Simulation summary

Measurements on VAu2 (Cmcm) find a volume of 15.93 Å³/atom (diffraction). At the vdW-DF3-opt2 level, orthorhombic VAu₂ (Cmcm) shows an average volume per atom of 16 Å³/atom. In experiments on LaGaO3 (Pnma), the volume is 11.78 Å³/atom (diffraction). According to LDA, orthorhombic LaGaO3 (Pnma) has an average volume per atom of 11 Å³/atom. When Cd2GeO4 (Pnma) is measured, the volume is 13.54 Å³/atom (diffraction). At the LAK level, olivine Cd₂GeO₄ shows an average volume per atom of 14 Å³/atom. In the lab, BaMoO4 (I41/a) shows a volume of 16.67 Å³/atom (298 K, diffraction). At the vdW-DF3-opt2 level, tetragonal BaMoO₄ shows an average volume per atom of 17 Å³/atom.